AgI2O8V (Pccn) by SCAN -> lattice parameter a 10.643 Å, lattice parameter b 17.661 Å, lattice parameter c 14.062 Å
linnaeite (cobalt(II,III) sulfide) by r2SCAN0 -> lattice parameter a 9.569 Å; vs experiment: a = 9.401 Å (linnaeite, spinel type, 298 K, X-ray diffraction)
YAu2 intermetallic (I4/mmm) by revTPSS -> lattice parameter a 3.683 Å, lattice parameter c 9.001 Å; vs experiment: a = 3.691, c = 8.959 Å (MoSi2 type)
LuAu2 intermetallic (I4/mmm) by optB88-vdW -> lattice parameter a 3.677 Å, lattice parameter c 8.954 Å; vs experiment: a = 3.623, c = 8.875 Å (MoSi2 type)
AsNaS2 (P2_1/c) by LDA -> lattice parameter a 5.656 Å, lattice parameter b 11.028 Å, lattice parameter c 5.419 Å, unit cell parameter beta 92.37 °
Sr2SnSe5 (strontium tin selenide) (P2_12_12) by PBE -> lattice parameter a 12.239 Å, lattice parameter b 16.797 Å, lattice parameter c 8.741 Å; vs experiment: a = 12.057, b = 16.583, c = 8.639 Å (293 K, diffraction, on the paper's own axes)
tetragonal barium molybdate(VI) by PBE -> lattice parameter a 5.659 Å, lattice parameter c 12.938 Å; vs experiment: a = 5.57, c = 12.786 Å (tetragonal)
bismoclite (bismuth(III) oxychloride) by PBE+D3 -> lattice parameter a 3.906 Å, lattice parameter c 7.348 Å; vs experiment: a = 3.9, c = 7.38 Å (bismoclite, X-ray diffraction)
La3Se4 (lanthanum selenide) (I-43d) by rVV10 -> lattice parameter a 9.187 Å; vs experiment: a = 9.048 Å (Th3P4 type)
inverse spinel magnesium ferrite (Imma) by r2SCAN -> lattice parameter a 5.892 Å, lattice parameter b 5.925 Å, lattice parameter c 8.328 Å
γ-Ge3N4 (Fd-3m) by MS2 -> lattice parameter a 8.194 Å; vs experiment: a = 8.213 Å (powder, X-ray diffraction)
PrPt2 (Fd-3m) by AM05 -> lattice parameter a 7.709 Å; vs experiment: a = 7.709 Å